Calculated properties

compound; symmetry; system; method; remark; calculated band gap [eV]; measured
(100) Ta₄W surface; I4/m, #87; 7.3 Å thick film; HSE; -; 0.00; -
Ca₂MgWO₆; P2₁/c, #14; -; r²SCAN; -; 3.83; -
(100) BaNiSnGe₂ surface; I4mm, #107; 9.1 Å thick film; HSE; -; 0.00; -
(100) Nb₈In surface; I4/mmm, #139; 4.9 Å thick film; HSE; -; 0.00; -
ordered Mg₀.₂₅Cd₀.₆₂₅Hg₀.₁₂₅S; Fmm2, #42; -; vdW-DF2; -; 0.88; -
Mg₄ZrAg₅; P4/mmm, #123; -; HSE; -; 0.00; -
MgY2; Cmcm; (001) surface, 10.8 Å film; GGA-PBEsol; -; 0.00; -
(010) SrInSn₄ surface; Immm, #71; 14.0 Å thick film; MS-PBEl; -; 0.00; -
(110) InHBr surface; C2/m, #12; 12.7 Å thick film; GGA-PBEsol; doubtful: the cells may differ in a second way, such as a distortion that only some of them made, so their differences needn't come from the stated change; 2.29; -
ordered GeS₀.₅Se₀.₅; Pmc2₁, #26; ultrathin sheet, 3 monolayers; HSE06@PBE; -; 1.49; bulk GeS0.5Se0.5 (alloy, Pnma): band gap = 1.28 eV (optical absorption)
(112̄0) BaSrPtSi surface; R3m, #160; 10.7 Å thick film; HSE; -; 0.00; -
(100) Sc₅SiS₅ surface; C2/m, #12; 5.5 Å thick film; HSE; -; 0.00; -
ZrTi₂Nb₂N₅; I4mm, #107; -; HSE; -; 0.00; -
CdSe; Pmmn; -; HISS; -; 1.93; CdSe (wurtzite, P63mc): band gap = 1.73 eV
SrCaSn; F-43m; (110) surface, 8.2 Å film; HSE; -; 0.39; -
Au₃Cu₂; C2/m, #12; -; r2SCAN+SOC; -; 0.00; -
BeZnS₂; Cm, #8; -; GW (G0W0@r2SCAN); -; 4.18; -
(112̄0) SrRhF₆ surface; R3̄m, #166; 3.6 Å thick film; r²SCAN; -; 0.66; -
(010) YHfNi₂Al₄ surface; Amm2, #38; 10.1 Å thick film; HSE; -; 0.00; -
RbLiCl2; P4/nmm; (100) surface, 4.7 Å film; HSE12s; -; 6.28; -
(110) RhNiCu₄ surface; P4/mmm, #123; 5.4 Å thick film; LDA; -; 0.00; -
Ru2IrSi3; P4/mmm; (110) surface, 10.4 Å film; HSE; -; 0.00; -
(112̄0) InSbTe₂ surface; R3m, #160; 6.4 Å thick film; sX-LDA; doubtful: the gap is so narrow that the bands may be crossed or inverted; 0.12; -
AgHgSCl; Pmma; -; HSE; -; 2.59; -